Calculations on ordered Ga0.75Al0.25As (space group Cm, no. 8) (+0.5% equibiaxial strain in (001)) with GFN1-xTB (tight binding) (remark: without LO-TO splitting) yield a highest-frequency Γ mode without LO–TO splitting of 319 cm^-1.
With MACE-MPA-0 (machine-learned potential), we obtain for PbSrZr2O6 (space group Fm-3m) (remark: without LO-TO splitting) a highest-frequency Γ mode without LO–TO splitting of 805 cm^-1.
With DFT-r2SCAN, we obtain for SnCdPbH2 (space group P3m1, no. 156) (remark: without LO-TO splitting) a highest-frequency Γ mode without LO–TO splitting of 1553 cm^-1.
Calculations on CoMgGeO4 (space group Imma, no. 74) with MACE-MPA-0 (machine-learned potential) (remark: without LO-TO splitting) yield a highest-frequency Γ mode without LO–TO splitting of 644 cm^-1.
With Stillinger-Weber (force field), we obtain for ordered HgS0.5Se0.5 (space group Cm, no. 8) (remark: without LO-TO splitting) a highest-frequency Γ mode without LO–TO splitting of 338 cm^-1.
Calculations on ordered Al0.75In0.25P (space group P-43m, no. 215) (ε_[001] = +1%, uniaxial) with DFT-PBEsol (remark: without LO-TO splitting) yield a highest-frequency Γ mode without LO–TO splitting of 423 cm^-1.
With DFT (LDA), we obtain for KSbS2 (space group R-3m) (remark: without LO-TO splitting) a highest-frequency Γ mode without LO–TO splitting of 258 cm^-1.
With PBE+D3(BJ), we obtain for IrSe2 (space group P-3m1) (+2.4% biaxial strain in the (0001) plane, other dimensions held) (remark: without LO-TO splitting) a highest-frequency Γ mode without LO–TO splitting of 210 cm^-1.
With DFT-PBEsol, we obtain for HfTiO4 (space group P21/c) (remark: without LO-TO splitting) a highest-frequency Γ mode without LO–TO splitting of 793 cm^-1.
Calculations on GaZn2AgS4 (space group Pmn21, no. 31) with SevenNet-l3i5 (machine-learned potential) (remark: without LO-TO splitting) yield a highest-frequency Γ mode without LO–TO splitting of 337 cm^-1.
With PET-MAD-S 1.6 (machine-learned potential), we obtain for ordered Ga0.5Al0.5As0.5Sb0.5 (space group P3m1, no. 156) (biaxially strained by -1.5% in the (0001) plane, cell otherwise fixed) (remark: without LO-TO splitting) a highest-frequency Γ mode without LO–TO splitting of 367 cm^-1.
Calculations on Zr3CN2 (space group Immm, no. 71) with PET-OMat-S (machine-learned potential) (remark: without LO-TO splitting) yield a highest-frequency Γ mode without LO–TO splitting of 565 cm^-1.
Calculations on Cu2SBr2 (space group Pmmm, no. 47) with DFT (LDA) (remark: without LO-TO splitting) yield a highest-frequency Γ mode without LO–TO splitting of 356 cm^-1.
Calculations on Cd2PI (space group R3m) (-0.75% biaxial strain in the (0001) plane) with PET-OMat-S+D3(BJ) (machine-learned potential) (remark: without LO-TO splitting) yield a highest-frequency Γ mode without LO–TO splitting of 303 cm^-1.
With SevenNet-l3i5 (machine-learned potential), we obtain for ZrSc2SrO6 (space group I-42m, no. 121) (remark: without LO-TO splitting) a highest-frequency Γ mode without LO–TO splitting of 729 cm^-1.
Calculations on anti-Ruddlesden-Popper Ca4Sb2O (space group I4/mmm, no. 139) (-3% equibiaxial strain in (001)) with DFT-r2SCAN (remark: without LO-TO splitting) yield a highest-frequency Γ mode without LO–TO splitting of 420 cm^-1.
With DFT-r2SCAN, we obtain for Nb2CSb MAX phase (space group P63/mmc, no. 194) (remark: without LO-TO splitting) a highest-frequency Γ mode without LO–TO splitting of 586 cm^-1.
Calculations on WTeO6 (space group R-3, no. 148) (+2% equibiaxial strain in (0001)) with DFT-PBE (remark: without LO-TO splitting) yield a highest-frequency Γ mode without LO–TO splitting of 926 cm^-1.
Calculations on WSnS4 (space group Imma, no. 74) with MACE-MPA-0 (machine-learned potential) (remark: without LO-TO splitting) yield a highest-frequency Γ mode without LO–TO splitting of 311 cm^-1.
Calculations on CaMg7Si4 (space group P-43m) with DFT-PBE (remark: without LO-TO splitting) yield a highest-frequency Γ mode without LO–TO splitting of 315 cm^-1.
Calculations on Cu3TaTi2 (space group P3m1, no. 156) with PET-MAD-S 1.6 (machine-learned potential) (remark: without LO-TO splitting) yield a highest-frequency Γ mode without LO–TO splitting of 254 cm^-1.
Calculations on ordered MgZr0.5Ti0.5O3 (space group P4/mmm, no. 123) with rigid-ion Morse (force field) (remark: without LO-TO splitting) yield a highest-frequency Γ mode without LO–TO splitting of 1074 cm^-1.
With BLYP+D3(BJ), we obtain for Ba2Si (space group Fm-3m) (remark: without LO-TO splitting) a highest-frequency Γ mode without LO–TO splitting of 182 cm^-1.
Calculations on NbRuSr2O6 (space group P4/mmm, no. 123) with MACE-MPA-0 (machine-learned potential) (remark: without LO-TO splitting) yield a highest-frequency Γ mode without LO–TO splitting of 586 cm^-1.
Calculations on BePb2S2Se (space group P3m1, no. 156) with DFT-PBEsol (remark: without LO-TO splitting) yield a highest-frequency Γ mode without LO–TO splitting of 371 cm^-1.
With GFN1-xTB (tight binding), we obtain for zinc-blende AlP (space group F-43m) (remark: without LO-TO splitting) a highest-frequency Γ mode without LO–TO splitting of 369 cm^-1. Experiment gives AlP (F-43m) a zone-centre TO phonon of 54.5 meV (zincblende).
With MS2, we obtain for B1 PbTe (remark: without LO-TO splitting) a highest-frequency Γ mode without LO–TO splitting of 39 cm^-1. When it is measured, the highest zone-centre phonon is 31.7 cm⁻¹ (a transverse optical mode, at 300 K).
With DFT-PBE, we obtain for Ga2Au (space group P4/mmm, no. 123) (remark: without LO-TO splitting) a highest-frequency Γ mode without LO–TO splitting of 227 cm^-1.
With MACE-MPA-0+D3(BJ) (machine-learned potential), we obtain for ordered Ge1.5Si1.5N4 (space group R3, no. 146) (remark: without LO-TO splitting) a highest-frequency Γ mode without LO–TO splitting of 902 cm^-1.
Calculations on As2SiO5 (space group Cmc21) with SevenNet-l3i5 (machine-learned potential) (remark: without LO-TO splitting) yield a highest-frequency Γ mode without LO–TO splitting of 965 cm^-1.
With DFT-PBE, we obtain for wurtzite ZnTe (+2.4% equibiaxial strain in (0001)) (remark: without LO-TO splitting) a highest-frequency Γ mode without LO–TO splitting of 164 cm^-1. Experiment gives unstrained ZnTe (zinc blende, F-43m) a highest zone-centre phonon of 177 cm⁻¹ (single crystal, 300 K, off-resonance Raman).
With SevenNet-0 (machine-learned potential), we obtain for TaPb2YO6 (space group P4/mmm, no. 123) (remark: without LO-TO splitting) a highest-frequency Γ mode without LO–TO splitting of 788 cm^-1.